Calculated properties

intermetallic TiAg6Al5 (Cmmm) | DFT (r2SCAN) | a-axis length 4.062 Å | lattice parameter b 12.26 Å | length of lattice vector c 7.928 Å | mass per unit volume 6.981 g/cc | average nearest-neighbor distance 2.790 Å | shortest center-to-vertex distance in the Al coordination polyhedron 2.742 Å
intermetallic Zr2TiBi (Cmcm), -1.5% uniaxial strain along [001] | DFT-PBEsol | a-axis length 3.958 Å | lattice parameter b 20.12 Å | length of lattice vector c 4.364 Å | mass per unit volume 8.398 g/cc | average nearest-neighbor distance 2.889 Å | shortest center-to-vertex distance in the Zr coordination polyhedron 2.956 Å
NaScS2 (R-3m) | DFT-PBEsol | a-axis length 3.723 Å | length of lattice vector c 19.65 Å | mass per unit volume 2.790 g/cc | average nearest-neighbor distance 2.642 Å | shortest center-to-vertex distance in the Na coordination polyhedron 2.839 Å | maximum first-shell Na–neighbour separation r_max 2.839 Å; vs measured: a = 3.751 Å (powder diffraction)
V4CrIr5 (P4/mmm) | DFT (r2SCAN) | a-axis length 2.719 Å | length of lattice vector c 18.30 Å | mass per unit volume 14.93 g/cc | average nearest-neighbor distance 2.644 Å
tantalum boride (Ta2B) (I4/mcm), +1.5% biaxial strain in the (001) plane | DFT (r2SCAN) | a-axis length 5.877 Å | length of lattice vector c 4.822 Å | mass per unit volume 14.86 g/cc | average nearest-neighbor distance 2.471 Å | shortest center-to-vertex distance in the B coordination polyhedron 2.411 Å | maximum first-shell B–neighbour separation r_max 2.500 Å; vs measured: unstrained Ta2B (CuAl2 type, I4/mcm): a = 5.778, c = 4.864 Å (X-ray diffraction); unstrained Ta2B (tetragonal, I4/mcm): density = 15.21 g/cm³ (theoretical density from lattice)
Ni6AgAu (P4/mmm), spins ferromagnetic | DFT-PBEsol | a-axis length 3.640 Å | length of lattice vector c 7.244 Å | mass per unit volume 11.37 g/cc | average nearest-neighbor distance 2.566 Å
intermetallic NbRu2Al (P4/mmm) | DFT (r2SCAN) | a-axis length 3.101 Å | length of lattice vector c 6.070 Å | mass per unit volume 9.162 g/cc | average nearest-neighbor distance 2.658 Å | shortest center-to-vertex distance in the Al coordination polyhedron 2.649 Å | maximum first-shell Al–neighbour separation r_max 2.649 Å
Y3PtCd2 (P-3m1) | DFT (r2SCAN) | a-axis length 5.120 Å | length of lattice vector c 6.347 Å | mass per unit volume 7.913 g/cc | average nearest-neighbor distance 3.091 Å
In2GaBP4 (Pmm2) | hybrid DFT (HSE06) | a-axis length 3.794 Å | lattice parameter b 7.626 Å | length of lattice vector c 5.599 Å | mass per unit volume 4.449 g/cc | average nearest-neighbor distance 2.231 Å
mercury zinc sulfide (HgZn6S7) (R3m) | DFT (r2SCAN) | a-axis length 3.850 Å | length of lattice vector c 66.68 Å | mass per unit volume 4.756 g/cc | average nearest-neighbor distance 2.342 Å
tungsten aluminum molybdenum carbide (WAl2Mo2C5) (R3m) | DFT (r2SCAN) | a-axis length 3.044 Å | length of lattice vector c 37.80 Å | mass per unit volume 8.040 g/cc | average nearest-neighbor distance 2.137 Å
MnRhNi6 (Fmmm) | DFT-PBEsol | a-axis length 4.995 Å | lattice parameter b 7.081 Å | length of lattice vector c 10.04 Å | mass per unit volume 9.537 g/cc | average nearest-neighbor distance 2.455 Å
intermetallic TaPd (P4/nmm), -1.5% biaxial strain in the (001) plane | DFT (r2SCAN) | a-axis length 3.242 Å | length of lattice vector c 6.191 Å | mass per unit volume 14.67 g/cc | average nearest-neighbor distance 2.682 Å | shortest center-to-vertex distance in the Pd coordination polyhedron 2.682 Å | maximum first-shell Pd–neighbour separation r_max 3.242 Å
CuAuAl2S4 (I-4), at 2 GPa | hybrid DFT (HSE06) | a-axis length 5.421 Å | length of lattice vector c 10.47 Å | mass per unit volume 4.781 g/cc | average nearest-neighbor distance 2.284 Å | mean distance d_avg of the 4 nearest atoms from the S site 2.324 Å
hafnium tantalum carbide (HfTaC2) (R-3m), -1% biaxial strain in the (10-10) plane | DFT (r2SCAN) | a-axis length 3.214 Å | length of lattice vector c 15.62 Å | mass per unit volume 13.79 g/cc | average nearest-neighbor distance 2.242 Å | shortest center-to-vertex distance in the Hf coordination polyhedron 2.282 Å | maximum first-shell Hf–neighbour separation r_max 2.296 Å; vs measured: unstrained Ta0.5Hf0.5C (alloy, rock salt, Fm-3m): density = 13.6 g/cm³ (X-ray diffraction)
MnHfF6 (R-3) | DFT-PBEsol | a-axis length 5.754 Å | length of lattice vector c 14.15 Å | mass per unit volume 4.264 g/cc | average nearest-neighbor distance 2.002 Å; vs measured: c = 14.11 Å (LiSbF6 type, low-temperature form, at or below 185 K); MnHfF6 (Fm-3m): density = 4.25 g/cm³ (X-ray density, X-ray powder diffraction)
copper cobalt tin sulfide (CuCoSnS4) (Imma) | DFT (r2SCAN) | a-axis length 7.002 Å | lattice parameter b 7.135 Å | length of lattice vector c 9.989 Å | mass per unit volume 4.917 g/cc | average nearest-neighbor distance 2.335 Å
ordered Mo0.5W0.5N (P-6m2), at 5 GPa | DFT (r2SCAN) | a-axis length 2.847 Å | length of lattice vector c 17.20 Å | mass per unit volume 12.70 g/cc | average nearest-neighbor distance 2.168 Å | shortest center-to-vertex distance in the Mo coordination polyhedron 2.171 Å | maximum first-shell Mo–neighbour separation r_max 2.216 Å
Ni3B2 (Immm), -1% uniaxial strain along [001] | DFT (r2SCAN) | a-axis length 3.077 Å | lattice parameter b 4.397 Å | length of lattice vector c 6.186 Å | mass per unit volume 7.846 g/cc | average nearest-neighbor distance 1.973 Å | shortest center-to-vertex distance in the Ni coordination polyhedron 2.023 Å; vs measured: unstrained Ni3B2 (phase not stated): density = 7.5 g/cm³ (pycnometric)
ordered PbSn0.5Si0.5Sb2 (I-4), at 4.5 GPa | DFT (r2SCAN) | a-axis length 8.168 Å | length of lattice vector c 6.324 Å | mass per unit volume 8.251 g/cc | average nearest-neighbor distance 2.874 Å | shortest center-to-vertex distance in the Sb coordination polyhedron 2.749 Å | maximum first-shell Sb–neighbour separation r_max 3.193 Å
C6H8N2O2 (P2_1/c) | r²SCAN+D3(BJ) | a-axis length 3.953 Å | lattice parameter b 8.888 Å | length of lattice vector c 8.824 Å | mass per unit volume 1.534 g/cc | average nearest-neighbor distance 1.163 Å | angle β between the conventional lattice vectors a and c 101.8 deg; vs measured: a = 3.997, b = 8.918, c = 8.925 Å (single crystal, 173 K, single-crystal X-ray diffraction, on the paper's own axes)
AlB2-type CrB2, +1% uniaxial strain along [0001] | DFT-PBEsol | a-axis length 2.982 Å | length of lattice vector c 2.913 Å | mass per unit volume 5.449 g/cc | average nearest-neighbor distance 1.900 Å | shortest center-to-vertex distance in the B coordination polyhedron 1.722 Å | maximum first-shell B–neighbour separation r_max 1.722 Å; vs measured: unstrained CrB2 (P6/mmm): density = 5.15 g/cm³; unstrained CrB2 (θ, AlB2 type, P6/mmm): a = 2.969, c = 3.066 Å
Co6HfZr2Si6 (C2/m) | DFT (r2SCAN) | a-axis length 10.27 Å | lattice parameter b 3.712 Å | length of lattice vector c 11.13 Å | mass per unit volume 7.407 g/cc | average nearest-neighbor distance 2.349 Å | angle β between the conventional lattice vectors a and c 111.2 deg
calcium yttrium selenide (CaYSe2) (R-3m) | DFT-PBEsol | a-axis length 4.049 Å | length of lattice vector c 20.20 Å | mass per unit volume 4.984 g/cc | average nearest-neighbor distance 2.873 Å | d_min(Y–any atom) 2.866 Å
intermetallic Co3Al2 (P4/mmm) | DFT (r2SCAN) | a-axis length 2.818 Å | length of lattice vector c 14.26 Å | mass per unit volume 6.766 g/cc | average nearest-neighbor distance 2.437 Å
Zn3S2Se (P6_3mc), at 8 GPa | DFT-PBEsol | a-axis length 3.730 Å | length of lattice vector c 18.47 Å | mass per unit volume 5.063 g/cc | average nearest-neighbor distance 2.272 Å | shortest center-to-vertex distance in the S coordination polyhedron 2.247 Å | maximum first-shell S–neighbour separation r_max 2.272 Å
Hf2NbSe3Te3 (P3m1), -2% biaxial strain in the (0001) plane | r²SCAN+rVV10 | a-axis length 3.681 Å | length of lattice vector c 19.84 Å | mass per unit volume 7.631 g/cc | average nearest-neighbor distance 2.724 Å | shortest center-to-vertex distance in the Se coordination polyhedron 2.619 Å | maximum first-shell Se–neighbour separation r_max 2.653 Å
Sr2BiSbO6 (R-3) | hybrid DFT (HSE06) | a-axis length 5.995 Å | length of lattice vector c 14.25 Å | mass per unit volume 6.760 g/cc | average nearest-neighbor distance 2.130 Å | shortest center-to-vertex distance in the Sb coordination polyhedron 1.996 Å | maximum first-shell Sb–neighbour separation r_max 1.996 Å
Ba4SbTe2I (I4/mmm) | DFT (r2SCAN) | a-axis length 7.076 Å | length of lattice vector c 14.30 Å | mass per unit volume 4.885 g/cc | average nearest-neighbor distance 3.476 Å
C10H8N2S2 (P2_1/c), at 4 GPa | HSE06+D3 | a-axis length 8.072 Å | lattice parameter b 6.190 Å | length of lattice vector c 8.633 Å | mass per unit volume 1.850 g/cc | average nearest-neighbor distance 1.232 Å | shortest center-to-vertex distance in the S coordination polyhedron 1.712 Å
Eu2H3Cl (P-3m1), +2.4% biaxial strain in the (0001) plane | DFT-PBEsol | a-axis length 4.032 Å | length of lattice vector c 6.455 Å | mass per unit volume 6.257 g/cc | average nearest-neighbor distance 2.484 Å | shortest center-to-vertex distance in the Cl coordination polyhedron 3.006 Å | maximum first-shell Cl–neighbour separation r_max 3.227 Å
manganese rhodium gold antimonide (Mn2RhAuSb2) (P-4m2) | DFT-PBEsol | a-axis length 4.309 Å | length of lattice vector c 6.335 Å | mass per unit volume 9.225 g/cc | average nearest-neighbor distance 2.635 Å